DFT results

Q: What does GGA-PBEsol give for hexagonal intermetallic VRuGa (P63/mmc) (remark: without LO-TO splitting)?
A: The top zone-centre optical mode is 277 cm^-1.

Task: estimate the PET-OMat-S (machine-learned potential) result for V5RhSi2 (P-4m2) (remark: without LO-TO splitting).
Answer: top zone-centre optical mode 368 cm^-1

Task: estimate the GGA-PBEsol result for orthorhombic LiO2Cl (Cmcm) (remark: without LO-TO splitting).
Answer: top zone-centre optical mode 825 cm^-1

Task: estimate the HSE result for tetragonal intermetallic Ir2NiSn (P4/mmm) (remark: without LO-TO splitting).
Answer: top zone-centre optical mode 232 cm^-1

Task: estimate the PET-MAD-S 1.6 (machine-learned potential) result for trigonal silver copper fluoride (AgCuF6) (P312) (remark: without LO-TO splitting).
Answer: top zone-centre optical mode 549 cm^-1

Task: estimate the GGA-PBEsol result for Sc4PbAsTe2 (P2/m) (remark: without LO-TO splitting).
Answer: top zone-centre optical mode 236 cm^-1

Q: What does PET-OMat-S (machine-learned potential) give for rhombohedral intermetallic Sr2IrNi (R3m) (remark: without LO-TO splitting)?
A: The top zone-centre optical mode is 221 cm^-1.

Task: estimate the MACE-MPA-0 (machine-learned potential) result for BaAl4Se7 (C2/c) (remark: without LO-TO splitting).
Answer: top zone-centre optical mode 397 cm^-1

Q: What does MACE-MPA-0 (machine-learned potential) give for orthorhombic intermetallic Mo3Ru3AgAl (Pmm2) (remark: without LO-TO splitting)?
A: The top zone-centre optical mode is 299 cm^-1.

Q: What does rev-vdW-DF2 give for hexagonal GeC (P63/mmc) (remark: without LO-TO splitting)?
A: The top zone-centre optical mode is 841 cm^-1.

Task: estimate the PET-OMat-S (machine-learned potential) result for In3Ga2P2As3 (R3m) (remark: without LO-TO splitting).
Answer: top zone-centre optical mode 315 cm^-1

Task: estimate the MACE-MPA-0 (machine-learned potential) result for TaFe3 (Pm-3m) (remark: without LO-TO splitting).
Answer: top zone-centre optical mode 196 cm^-1

Task: estimate the PET-MAD-S 1.6 (machine-learned potential) result for monoclinic Zn6S3SeTe2 (Cm) (remark: without LO-TO splitting).
Answer: top zone-centre optical mode 297 cm^-1

Task: estimate the GGA-PBEsol result for cubic iridium antimonide (IrSb) (Fm-3m) (remark: without LO-TO splitting).
Answer: top zone-centre optical mode 99 cm^-1

Q: What does MACE-MPA-0+D3(BJ) (machine-learned potential) give for triclinic C6H17SbN2O5 (P-1) (remark: without LO-TO splitting)?
A: The top zone-centre optical mode is 3249 cm^-1.

Q: What does SevenNet-0 (machine-learned potential) give for LiNbO3-type MgTiO3 (R3c) (remark: without LO-TO splitting)?
A: The top zone-centre optical mode is 749 cm^-1.
In the lab, MgTiO3 (R-3) shows a highest zone-centre phonon of 714 cm⁻¹ (powder, 293 K, Raman spectroscopy).

Q: What does PET-OMat-S (machine-learned potential) give for Zr2PtPd3Si4 (P-4m2) (remark: without LO-TO splitting)?
A: The top zone-centre optical mode is 421 cm^-1.

Task: estimate the PET-MAD-S 1.6 (machine-learned potential) result for hexagonal intermetallic SrAgPb (P-62m) (remark: doubtful: it relaxed to a cell whose proportions differ from the given one's by over 8%; without LO-TO splitting).
Answer: top zone-centre optical mode 118 cm^-1

Task: estimate the PET-OMat-S (machine-learned potential) result for hexagonal tungsten iron arsenide (W2Fe3As) (P63/mmc) (remark: without LO-TO splitting).
Answer: top zone-centre optical mode 408 cm^-1

Q: What does HSE give for tetragonal copper tungsten silicide (Cu5WSi4) (P4/mmm) (remark: without LO-TO splitting)?
A: The top zone-centre optical mode is 302 cm^-1.

Task: estimate the PET-OMAD-S (machine-learned potential) result for Zr4V4SiGe3 (Pm) (remark: without LO-TO splitting).
Answer: top zone-centre optical mode 383 cm^-1

Task: estimate the SevenNet-l3i5 (machine-learned potential) result for orthorhombic intermetallic NbCo6Ti5 (Cmmm) (remark: without LO-TO splitting).
Answer: top zone-centre optical mode 197 cm^-1

Task: estimate the r²SCAN result for cubic ordered Si0.375Ge0.625 (P-43m) (remark: without LO-TO splitting).
Answer: top zone-centre optical mode 408 cm^-1

Q: What does GGA-PBEsol give for orthorhombic calcium cadmium telluride (Ca2CdTe3) (Immm) (remark: without LO-TO splitting)?
A: The top zone-centre optical mode is 183 cm^-1.